Calculations on AsTe$_{2}$ [C2/m] with r²SCAN+rVV10 yield an atomic volume of 29 Å³/atom.

Calculations on LaScO3 [R3c] with HSE06 yield an atomic volume of 13 Å³/atom. Measurements on LaScO3 (Pnma) find a volume of 13.31 Å³/atom (diffraction).

With r2SCAN, we obtain for Pr$_{11}$Bi$_{2}$V$_{6}$O$_{48}$As$_{5}$ [C2] an atomic volume of 15 Å³/atom.

With r²SCAN+rVV10, we obtain for defect chalcopyrite zinc gallium selenide [I$\bar{4}$] an atomic volume of 24 Å³/atom.

With HSE06, we obtain for Al$_{3}$Lu$_{2}$La$_{3}$O$_{12}$ [Ia$\bar{3}$d] an atomic volume of 13 Å³/atom.

Calculations on Hf$_{3}$ScN$_{5}$ [Cm] with r2SCAN yield an atomic volume of 13 Å³/atom.

With r²SCAN+rVV10, we obtain for TcRe$_{2}$I$_{9}$ [P2$_{1}$/m] an atomic volume of 36 Å³/atom.

Calculations on dicobalt silicide (Co$_{2}$Si) [Pnma] with r2SCAN yield an atomic volume of 10 Å³/atom. Experiment gives it a volume of 10.89 Å³/atom (diffraction).

Calculations on Hf2B2O7 [Pnma] with HSE06 yield an atomic volume of 10 Å³/atom.

With r2SCAN, we obtain for ZnCd$_{2}$MgS$_{4}$ [I$\bar{4}$2m] an atomic volume of 23 Å³/atom.

With r2SCAN, we obtain for CaGe2O5 [P-1] an atomic volume of 11 Å³/atom. As measured, it has a volume of 11.35 Å³/atom (diffraction).

Calculations on PdLu$_{3}$ [Pnma] with r²SCAN+rVV10 yield an atomic volume of 25 Å³/atom.

Calculations on TcTi$_{11}$Pb$_{12}$O$_{35}$F [Fmm2] with HSEsol yield an atomic volume of 12 Å³/atom.

With r2SCAN, we obtain for Sr$_{2}$Ba$_{9}$Si$_{4}$O$_{19}$ [I4mm] an atomic volume of 19 Å³/atom.

With r2SCAN, we obtain for TlY2BiO7 [P21/c] an atomic volume of 14 Å³/atom.

With r2SCAN, we obtain for AlGa$_{3}$CaSr$_{3}$Li$_{4}$N$_{8}$ [Pm] an atomic volume of 13 Å³/atom.

With r²SCAN+rVV10, we obtain for Bi$_{4}$TeS$_{5}$ [P2/m] an atomic volume of 28 Å³/atom.

Calculations on RuCu$_{16}$Si$_{7}$O$_{24}$ [P1] with B3LYP yield an atomic volume of 14 Å³/atom.

With r²SCANh, we obtain for Cu16Zn8RuSi7Te16S16 [P2] an atomic volume of 22 Å³/atom.

With r2SCAN, we obtain for samarium pyrogermanate (Sm$_{2}$Ge$_{2}$O$_{7}$) [Fd$\bar{3}$m] an atomic volume of 12 Å³/atom.

With r²SCAN+U, we obtain for FeLiSb$_{2}$O$_{7}$ [Pnna] an atomic volume of 11 Å³/atom.

With r²SCAN+U, we obtain for Mo$_{12}$CrFe$_{7}$O$_{48}$ [R3] an atomic volume of 17 Å³/atom.

With r2SCAN, we obtain for WTa$_{2}$O$_{8}$ [Cmm2] an atomic volume of 12 Å³/atom.

Calculations on La3Fe4Si2B2I [I-4m2] with r2SCAN yield an atomic volume of 19 Å³/atom.